MgHg4S2Se3 (space group R3m, #160), (0001) plane strained biaxially by -1.5% / HSE06 hybrid DFT / computed minimum direct energy gap: 0.339 eV
InSe (space group C2/m, #12), (100) in-plane biaxial strain of -1.5%, no out-of-plane cell relaxation / optPBE-vdW / computed minimum direct energy gap: 1.088 eV; vs measured: unstrained InSe (hexagonal layered): smallest direct gap = 1.4 eV
TlSnSbBr6 (space group P312, #149), (0001) in-plane biaxial strain of -3.6%, no out-of-plane cell relaxation / HSE06 hybrid DFT / computed minimum direct energy gap: 2.494 eV / energy difference ΔE with respect to the unstrained lattice: 13.06 meV atom⁻¹ / mean in-plane stress σ_∥ (positive = tensile): -1.567 GPa
AuCuS (space group Cmcm) / r2SCAN meta-GGA (remark: doubtful: the gap is so narrow that the bands may be crossed or inverted) / computed minimum direct energy gap: 0.512 eV
Li3AsO4 (space group P-43n) / TASK / computed minimum direct energy gap: 6.076 eV
InTeF (space group P-1, #2) / HSE06+D3(BJ) / computed minimum direct energy gap: 1.734 eV
cubic KNbO3 / DD-PBE0 / computed minimum direct energy gap: 3.431 eV / median optical excitation energy: 6.457 eV
Ca2Ge4Se3S3 (space group P2/m, #10), in the Ca2Sn4Se3S3 lattice / HSE06 hybrid DFT / computed minimum direct energy gap: 1.117 eV / hole effective mass m_h* harmonically averaged over directions: 0.277 m₀
Ga4TeSeS2 (space group P1, #1) / PBEsol+D3 / computed minimum direct energy gap: 0.998 eV
C10H10O2S2 (space group C2/c), +1.5% biaxial strain in the (010) plane, other dimensions held / rVV10 / computed minimum direct energy gap: 3.442 eV
C5N4 (space group R3c, #161), P = 3 GPa / r2SCAN+D3(BJ) / computed minimum direct energy gap: 5.668 eV
SrHOCl (space group C2/m, #12) / HSE06 hybrid DFT / computed minimum direct energy gap: 6.393 eV
C10HgMn2O10 (space group P-1, #2), (010) plane strained biaxially by +3% / GW (G₀W₀@r2SCAN) / computed minimum direct energy gap: 4.554 eV
Mg2LaTaO6 (space group R-3, #148) / AM05 / computed minimum direct energy gap: 4.319 eV
Li3VO4 (space group I-43m, #217) / HSE06 hybrid DFT / computed minimum direct energy gap: 4.168 eV / shear modulus (VRH average): 69.08 GPa / Hill-averaged Young's modulus: 166.6 GPa / c11: 146.7 GPa / c12: 68.30 GPa / c44: 101.0 GPa; vs measured: Li3VO4 (Pmn21): optical gap = 3.87 eV (single crystal, UV-visible transmission edge)
Mg2CdZn2Te5 (space group I-4m2, #119) / HSE06 hybrid DFT / computed minimum direct energy gap: 2.237 eV
LaInTeSe (space group R3m, #160) / PBEsol+SOC / computed minimum direct energy gap: 1.310 eV
LuMoN3 (space group Ama2, #40) / DFT (PBEsol) / computed minimum direct energy gap: 1.395 eV
KCdN3O6 (space group R3, #146) / HSE06 hybrid DFT / computed minimum direct energy gap: 4.014 eV
Y2GeBr2 (space group P-3m1), on the lattice of La2GeBr2 / r2SCAN+D3(BJ) / computed minimum direct energy gap: 1.268 eV
NaAg2AlF6 (space group Fm-3m, #225), P = 4.5 GPa / r2SCAN meta-GGA / computed minimum direct energy gap: 3.139 eV
CdHg3STe3 (space group Amm2, #38), (001) in-plane biaxial strain of +2%, no out-of-plane cell relaxation / PBE0 / computed minimum direct energy gap: 0.654 eV
LuScGa2O6 (space group P-3) / HSE06 hybrid DFT / computed minimum direct energy gap: 4.534 eV
Au2SiSe3 (space group Cmc2_1, #36) / revPBE0 / computed minimum direct energy gap: 3.106 eV / median optical excitation energy: 6.464 eV
ordered Zr0.5Ti0.5S2 (space group I-4, #82) / DFT (PBEsol) / computed minimum direct energy gap: 1.902 eV
HfSiO4 (space group P-4m2) / PBE0 / computed minimum direct energy gap: 4.949 eV
Sr4Sn3O10 (space group I4/mmm), +2.4% biaxial strain in the (100) plane, other dimensions held / r2SCAN50 / computed minimum direct energy gap: 6.855 eV
PbF4 (space group C2/c, #15) / GW (G₀W₀@r2SCAN) / computed minimum direct energy gap: 3.201 eV
K2HgSnS4 (space group C2, #5) / M08-HX / computed minimum direct energy gap: 5.173 eV
MgHgZnS3 (space group Imm2, #44) / HLE17 / computed minimum direct energy gap: 2.146 eV
La4PdO7 (space group C2/m, #12), -1.5% uniaxial deformation along [100] / r2SCAN meta-GGA / computed minimum direct energy gap: 1.087 eV
Sr3SnSe (space group Pm-3m, #221) / B1WC / computed minimum direct energy gap: 0.577 eV